Simulation summary

r2SCAN meta-GGA run on CaAgZn₁₀ [Pmmm] finished: real part ε1 of the complex permittivity for 633 nm light = -11, imaginary part of the dielectric function at 633 nm = 25
r2SCAN meta-GGA run on SrLaAg₃ [Cmcm] finished: log-log slope of magnetic moment versus volume = -0.23, bulk modulus (K) = 42.8 GPa
r²SCAN+U run on YBi3Cr4O12 [Pm] finished: number of 3d electrons per chromium atom in filled states = 4.1, centre of gravity of the occupied Cr 3d states with respect to the top of the valence band = -2.54 eV, number of 2p electrons per oxygen atom in filled states = 5.0, centre of gravity of the occupied O 2p states with respect to the top of the valence band = -3.53 eV
r²SCAN+rVV10 run on SrCa₂MgBr₈ [P2/m] finished: me* = 0.47 m_e
r²SCAN+U run on lukechangite Na₃Ce₂(CO₃)₄F finished: splitting between the top valence band and the next same-spin band = 0.00 eV, separation of the valence-band edges of the two spin channels = 1.57 eV
r2SCAN meta-GGA run on BaNiPtIn₂ [P4/nmm] finished: density ρ = 8.79 g/cc
r2SCAN meta-GGA run on Ta₃V₃Sn₂ [Pmm2] finished: atomic volume = 17.1 A^3/atom
r²SCAN+rVV10 run on GePH [Cmc2₁] finished: formation energy per atom = 0.05 eV atom⁻¹
r²SCAN+rVV10 run on Sn₂SiS₄ [P2₁/c] finished: CB effective mass me* at 20° from the a* direction = 0.26 m_e, electron mass parallel to the b-axis = 0.56 m_e, me* at 20° from c = 4.5 m_e
r2SCAN meta-GGA run on BaZn₂(PO₄)₂ [R3̄] finished: atomic volume = 12.2 A^3/atom [measured: BaZn2(PO4)2 (P21/c): volume = 14.78 Å³/atom (diffraction)]
HSE06 hybrid DFT run on SrMg₂(AsO₄)₂ [P1̄] finished: calculated band gap Eg = 5.66 eV
r2SCAN meta-GGA run on CaY3Mg6 [P21/m] finished: Ca 3d partial density of states at the Fermi level per eV per Ca atom = 0.71, Y 4d partial density of states at the Fermi level per eV per Y atom = 1.17